DFT results

cubic perovskite SrTiO3, under +3.38% shear between [110] and [001] / PBEsol+U / one-third of the trace of the high-frequency dielectric tensor: 5.638 / long-wavelength index of refraction (isotropic average): 2.374 [expt.: unstrained SrTiO3 (cubic perovskite, Pm-3m): electronic permittivity = 5.1 (single crystal, ellipsometry); unstrained SrTiO3 (cubic, Pm-3m): refractive index = 2.41 (mean index)]
BaBiPO6 [P312] / AM05 / one-third of the trace of the high-frequency dielectric tensor: 4.274 / long-wavelength index of refraction (isotropic average): 2.067 / optical birefringence (extraordinary minus ordinary): -0.399
K3AlP2 [Ibam], biaxially strained by +2.4% in the (001) plane, cell otherwise fixed / r2SCAN (remark: doubtful) / one-third of the trace of the high-frequency dielectric tensor: 5.316 / long-wavelength index of refraction (isotropic average): 2.306
PtGeS [P213] / PBEsol / one-third of the trace of the high-frequency dielectric tensor: 18.64 / long-wavelength index of refraction (isotropic average): 4.318 / optical birefringence (extraordinary minus ordinary): 0.000
Ba4Sn3GeO12 [P1] / PBEsol / one-third of the trace of the high-frequency dielectric tensor: 3.652 / long-wavelength index of refraction (isotropic average): 1.911
MgZn2STe2 [Imm2] / PBEsol (remark: doubtful) / one-third of the trace of the high-frequency dielectric tensor: 7.195 / long-wavelength index of refraction (isotropic average): 2.682
MgZnHfTiN4 [P2/m], +2.4% biaxial strain in the (001) plane / r2SCAN (remark: doubtful) / one-third of the trace of the high-frequency dielectric tensor: 9.636 / long-wavelength index of refraction (isotropic average): 3.104
CuGaCl4 [I-4] / LDA / one-third of the trace of the high-frequency dielectric tensor: 3.403 / long-wavelength index of refraction (isotropic average): 1.845 / optical birefringence (extraordinary minus ordinary): 0.082
BeCdSe2 [I-42d] / PBEsol / one-third of the trace of the high-frequency dielectric tensor: 6.986 / long-wavelength index of refraction (isotropic average): 2.643 / optical birefringence (extraordinary minus ordinary): -0.102
Bi3SbGe2O10 [P1] / r2SCAN / one-third of the trace of the high-frequency dielectric tensor: 4.731 / long-wavelength index of refraction (isotropic average): 2.175
SrB2SiS6 [P1], lattice parameters set to BaB2SiS6 values / r²SCAN+D4 / one-third of the trace of the high-frequency dielectric tensor: 5.303 / long-wavelength index of refraction (isotropic average): 2.303
BaAg2HfSeS3 [P1] / PBEsol (remark: doubtful) / one-third of the trace of the high-frequency dielectric tensor: 7.567 / long-wavelength index of refraction (isotropic average): 2.751